When TiTa (Cmmm) (+3% uniaxial strain along [100]) is calculated with DFT-PBEsol, the lattice constant a is 3.330 Å, the b-axis length is 4.531 Å, the c lattice constant is 4.533 Å, the mass per unit volume is 11.11 g/cm³, the average nearest-neighbour interatomic distance is 2.812 Å and the shortest Ta nearest-neighbour distance is 2.812 Å. When GeSi₃O₈ (Cmmm) is calculated with HSE06@PBE, the computed band-gap energy is 5.55 eV. We ran MACE-MPA-0 (machine-learned potential) on InGaAl₂O₆ (Cm) (+1.5% shear strain between [001] and [010]) and found that its energy relative to the unstrained structure is 0.162 meV atom⁻¹ and its τ is 0.310 GPa. We ran DFT-PBEsol on In₃Ga₃N₄Sb₂ (Cm) (-3% biaxial strain in the (100) plane) and found that its lattice constant a is 13.02 Å, its b-axis length is 3.366 Å, its c lattice constant is 9.937 Å, its mass per unit volume is 6.887 g/cm³, its average nearest-neighbour interatomic distance is 2.119 Å and its shortest In nearest-neighbour distance is 2.132 Å. We ran DFT-PBEsol on a two-dimensional crystal of molybdenum diselenide (+1% biaxial strain in its plane) (remark: without LO-TO splitting) and found that its highest optical phonon frequency at Γ is 353 cm-1. When Pb₂TiHfO₆ (P4/mmm) is calculated with vdW-DF-cx (remark: doubtful: it includes the strain energy of another functional's geometry), the ΔEf is -2.65 eV atom⁻¹. When CdZnO₂ (P3m1) (+2% biaxial strain in the (0001) plane, other dimensions held) is calculated with hybrid DFT (HSE06), the computed min. direct gap is 1.470 eV. When GdRh₂Ni₈Si₂ (P4/nmm) is calculated with PBE+U, the average volume per atom is 12.8 Å3/atom. We ran PBEsol+U on CrF3 (R-3c) (spins ferromagnetic) and found that its average volume per atom is 11.3 Å3/atom. We ran DFT (LDA) on TiMoS₄ (P6̄m2) (+0.75% shear strain between [11-20] and [1-100]) (remark: doubtful) and found that its N(E) within ~0.2 eV of EF is 0.202 states/eV per atom. We ran DFT (LDA) on HfZr3Se8 (P-42m) and found that its computed band-gap energy is 0.37 eV. When HgCdSSe (Pmm2) is calculated with DFT-PBEsol, the ΔEf is -0.40 eV atom⁻¹. When Ca₃Hf₃Cd₂C₂ (P4̄m2) is calculated with DFT-PBEsol, the N(E) within ~0.2 eV of EF is 0.868 states/eV per atom. When unstrained GeSb4Te7 (hexagonal layered 12-layer stack, P-3m1) is measured, a = 4.24, c = 23.8 Å (powder X-ray diffraction). When unstrained GeSb4Te7 (trigonal, P-3m1) is measured, the density is 6.503 g/cm³ (calculated from lattice parameters). When trigonal GST-147 (-1% biaxial strain in the (0001) plane) is calculated with rVV10, the lattice constant a is 4.334 Å, the c lattice constant is 24.20 Å, the mass per unit volume is 6.128 g/cm³, the average nearest-neighbour interatomic distance is 3.062 Å, the shortest Sb nearest-neighbour distance is 3.046 Å and the first-shell Sb bond distance (max.) is 3.240 Å. As measured, unstrained PbSnO3 (Fd-3m) has a band gap of 2.8 eV (powder, UV-vis diffuse reflectance). When lead metastannate (Pm3̄m) (on the lattice of PbTiO3) is calculated with DFT-PBEsol, the computed min. direct gap is 2.875 eV. We ran MACE-MPA-0 (machine-learned potential) on Pb₅Se₂Te₃ (C2/m) (+1% biaxial strain in the (001) plane, other dimensions held) and found that its energy relative to the unstrained structure is 1.978 meV atom⁻¹ and its mean in-plane stress (negative in compression) is 0.927 GPa. We ran DFT-PBE on ZnInAlO₄ (Imma) and found that its computed band-gap energy is 2.00 eV. When ScIn₃Ga₂P₆ (Cm) is calculated with DFT (LDA), the computed band-gap energy is 0.82 eV. When HZO (C2/m) is calculated with DFT-PBEsol, the ΔEf is -3.58 eV atom⁻¹. When Hf₂Rh (I4/mcm) (+1% biaxial strain in the (100) plane) is calculated with PET-OMAD-S (machine-learned potential), the energy relative to the unstrained structure is 1.208 meV atom⁻¹ and the mean in-plane stress (negative in compression) is 1.045 GPa. We ran DFT-PBE on HfZr₂TiSi₄ (Pmm2) (at 8 GPa) and found that its N(E) within ~0.2 eV of EF is 0.460 states/eV per atom. When Co₃NiSi₈ (Cmmm) (-4.5% biaxial strain in the (001) plane) is calculated with DFT-PBEsol, the average volume per atom is 11.9 Å3/atom. We ran DFT-PBE on a two-dimensional crystal of HfWTe₂Se₂ and found that its average nearest-neighbour interatomic distance is 2.660 Å, its out-of-plane distance between the outermost atoms is 3.512 Å, its lattice constant a is 3.639 Å, its b-axis length is 6.282 Å and its ⟨dNN⟩ (W site, 6-fold coordination) is 2.685 Å. In experiments on NaMgAs (P4/nmm) at ambient pressure, a = 4.417, c = 7.13 Å (diffraction). We ran DFT-PBEsol on NaMgAs (P4/nmm) (at 1 GPa) and found that its lattice constant a is 4.337 Å, its c lattice constant is 7.057 Å, its mass per unit volume is 3.058 g/cm³, its average nearest-neighbour interatomic distance is 2.753 Å, its shortest Na nearest-neighbour distance is 2.922 Å and its first-shell Na bond distance (max.) is 3.606 Å.